Calculated properties

* rhombohedral Sr3Ca2Fe3O12 in R3, #146: r2SCAN+U volume 12.1 Å³/atom
* U2O3(AsO4)(PO4) in I-4m2: DFT (r2SCAN) volume 19.3 Å³/atom
* Tl2Cu3O4 in C2/m: r2SCAN+rVV10 volume 16.0 Å³/atom
* orthorhombic Na4HgTl in Fmmm, #69: DFT (r2SCAN) volume 28.6 Å³/atom
* tetragonal BeMnF4 in I-4, #82: DFT (PBE) volume 20.4 Å³/atom
* monoclinic Li3Ba2NbN4 in C2/c, #15: r2SCANh volume 15.3 Å³/atom
* trigonal CoMn2F6 in P-31m, #162: r2SCAN+U volume 12.3 Å³/atom
* triclinic Ba2CrF6 in P-1, #2: r2SCAN+U volume 15.5 Å³/atom
* cubic ZrMnSb in F-43m, #216: DFT (PBE) volume 20.5 Å³/atom
* 2H-BaNiO3: r2SCAN+rVV10 volume 13.0 Å³/atom; vs expt.: volume = 13.20 Å³/atom (diffraction)
* LiPO2F2 in Pnma: PBE0 volume 12.0 Å³/atom
* tetragonal AgZn2InS4 in I-4, #82: r2SCAN+rVV10 volume 21.6 Å³/atom
* rhombohedral ThHf2N2 in R-3m, #166: DFT (r2SCAN) volume 16.2 Å³/atom
* tetragonal CdMoTeO6 in P-421m, #113: r2SCAN+D4 volume 14.0 Å³/atom; vs expt.: volume = 14.07 Å³/atom (293 K, diffraction)
* cubic Mg3Sn13 in Im-3m, #229: DFT (PBE) volume 26.8 Å³/atom
* trigonal Cs2BaTe2 in P-3m1, #164: DFT (r2SCAN) volume 50.8 Å³/atom
* triclinic Na2MnF5 in P-1, #2: r2SCAN+U+rVV10 volume 13.8 Å³/atom
* RbTlCl2 in Pmma: HSEsol volume 30.6 Å³/atom
* tetragonal Li2MgZnP2 in I-42d, #122: r2SCANh volume 16.7 Å³/atom
* rhombohedral KLa2Cu2As3 in R3m, #160: DFT (r2SCAN) volume 24.9 Å³/atom
* orthorhombic V2BC in Cmcm, #63: DFT (r2SCAN) volume 9.1 Å³/atom
* orthorhombic RbMoO2F3 in Imma, #74: r2SCAN+rVV10 volume 16.3 Å³/atom
* rhombohedral FeRhF6 in R-3, #148: DFT (r2SCAN) volume 12.1 Å³/atom
* orthorhombic BeTi2O2(AsO4)2 in Fdd2, #43: DFT (r2SCAN) volume 12.1 Å³/atom
* triclinic Na4TiO4 in P-1, #2: DFT (PBE) volume 14.5 Å³/atom
* monoclinic Ba2Cd2Sb3 in C2/m, #12: HSEsol volume 33.0 Å³/atom; vs expt.: volume = 33.44 Å³/atom (170 K, diffraction)
* rhombohedral Tl3SbSe3 in R3m, #160: optB86b-vdW volume 30.6 Å³/atom
* monoclinic LaY3S6 in P21/m, #11: hybrid DFT (HSE06) volume 23.9 Å³/atom
* scheelite YbVO4: DFT (r2SCAN) volume 11.4 Å³/atom; vs expt.: YbVO4 (I41/amd): volume = 12.87 Å³/atom (diffraction)
* orthorhombic MgVO3 in Cmcm, #63: r2SCAN+U volume 13.9 Å³/atom; vs expt.: MgVO3 (Cmmm): volume = 13.88 Å³/atom (diffraction)
* Pd2RhSe6 in R-3: DFT (r2SCAN) volume 20.4 Å³/atom
* tetragonal TaOF3 in I4/m, #87: r2SCAN+rVV10 volume 13.3 Å³/atom